Calculated properties

Compound & Space group & Case & Functional & Remark & Result & experimental value \\
\hline
NbZrN$_2$ & P$\bar{6}$m2, No. 187 & oxygen substitutional on nitrogen, 1-in-18 replacement & MACE-MPA-0 (machine-learned potential) & - & substitution energy -1.1 eV & - \\
NbTa$_3$O$_{10}$ & Pm, No. 6 & - & r²SCAN & - & formation energy -3.0 eV/atom & - \\
palmierite-type Nb$_2$Ba$_3$O$_8$ & R$\bar{3}$m, No. 166 & - & SevenNet-l3i5+D3(BJ) (machine-learned potential) & - & formation energy -2.9 eV/atom & - \\
InGa2PAs2 & P3m1 & Se substituting for As (next to 1 Ga and 3 In), 25% Se & PBEsol & - & lattice constant a 4.032 Å; lattice constant c 10.26 Å; mean distance from the doped site to its 4 nearest neighbours 2.679 Å; change in volume per atom 2.169 % & - \\
vanadium(III) oxybromide (VOBr) & Pmmn, No. 59 & sheet, 1 monolayer & PBE+D3(BJ) & - & mean distance to the nearest neighbour 2.134 Å; height between the outermost atoms 5.449 Å; lattice constant a 3.411 Å; lattice constant b 3.752 Å & - \\
ZnCd$_2$S$_3$ & P3m1, No. 156 & arsenic substitutional on sulfur (next to 4 Cd), 1-in-12 replacement & r²SCAN & - & lattice constant a 4.017 Å; lattice constant c 10.13 Å; mean distance from the doped site to its 4 nearest neighbours 2.584 Å; change in volume per atom 0.742 % & - \\
RhCoSc & Imma, No. 74 & - & PBE & - & density 7.629 g/cm³; mean distance to the nearest neighbour 2.599 Å; mean distance from Co to its 6 nearest neighbours 2.482 Å & - \\
(10$\bar{1}$0)-oriented Ni$_2$Pd surface & P$\bar{3}$m1, No. 164 & 11.4 Å slab & PBE & - & mean distance to the nearest neighbour 2.464 Å; distance between the film's outermost nuclei 9.686 Å; shortest distance between two atoms 2.398 Å & - \\
Ag2Ni3Sn2 & C2/m & (001) surface, 10.2 Å film & PBE & - & work function 4.2 eV & - \\
α-gallium germanium telluride & - & - & r2SCAN+D3(BJ) & - & lattice constant a 4.051 Å; lattice constant c 35.05 Å & a = 4.05, c = 34.65 Å (rhombohedral) \\
antimony arsenide (SbAs) & C2/m, No. 12 & - & rev-vdW-DF2 & - & density of states within about 0.4 eV of the Fermi level 0.174 states/eV per atom & - \\
Nb$_2$Ti$_2$ZrHfN$_6$ & C2, No. 5 & - & r²SCAN & - & formation energy -1.7 eV/atom & - \\
AlYIn$_2$N$_4$ & Pm, No. 6 & cadmium substitutional on yttrium, 1-in-4 replacement & PBEsol & - & net spin moment of the cell 0.932 μB; largest spin moment on one atom 0.142 μB & - \\
MoNbS$_2$Se$_2$ & P$\bar{6}$m2, No. 187 & arsenic substitutional on selenium, 1-in-8 replacement & rev-vdW-DF2 & doubtful: it includes the strain energy of another functional's geometry & substitution energy 1.5 eV & - \\
(0 1 0)-oriented Pt$_2$GeSi surface & P2$_1$/m, No. 11 & 3.6 Å slab & PBEsol & - & work function 4.8 eV & - \\
MoTiN$_2$ & P$\bar{3}$m1, No. 164 & neutral titanium-on-molybdenum antisite defect, 36-site supercell, all Δμ = 0 relative to the elemental phases & r²SCAN & - & formation energy -2.1 eV & - \\
ReSTe & F-43m & (001) surface, 10.2 Å film & SCAN & - & work function 4.7 eV & - \\
Al$_2$In$_2$Ba & Imm2, No. 44 & - & PBEsol & - & calculated band gap 0.0 eV & - \\
α-germanium monoselenide & - & sheet, 3-layer & r²SCAN & - & ionization potential 4.7 eV & GeSe (orthorhombic layered, Pnma): ionisation energy 5.48 eV (XPS) \\
Sn$_2$GeSeTe$_2$ & P3m1, No. 156 & neutral tin vacancy defect (next to 6 Te), 24-site supercell, all Δμ = 0 relative to the elemental phases & MACE-MPA-0 (machine-learned potential) & - & formation energy 0.6 eV & - \\
Fe$_4$C & Pm$\bar{3}$m, No. 221 & - & LDA & doubtful & density of states within about 0.4 eV of the Fermi level 1.286 states/eV per atom; spin polarisation near the Fermi level 29.19 % & - \\
GaAlN$_2$ & P3m1, No. 156 & zinc substitutional on gallium, 1-in-9 replacement & r²SCAN & - & lattice constant a 3.142 Å; lattice constant c 5.122 Å; mean distance from the doped site to its 4 nearest neighbours 2.005 Å; change in volume per atom 0.289 % & - \\
Janus SnSSe & - & sheet, 3-layer & HSE06@PBE & doubtful & ionization potential 6.8 eV & - \\
(1 0 0)-oriented MnLaAs surface & P4/nmm, No. 129 & 4.0 Å slab & r2SCAN+rVV10 & doubtful: it includes the strain energy of another functional's geometry & surface energy 1.3 J/m2 & - \\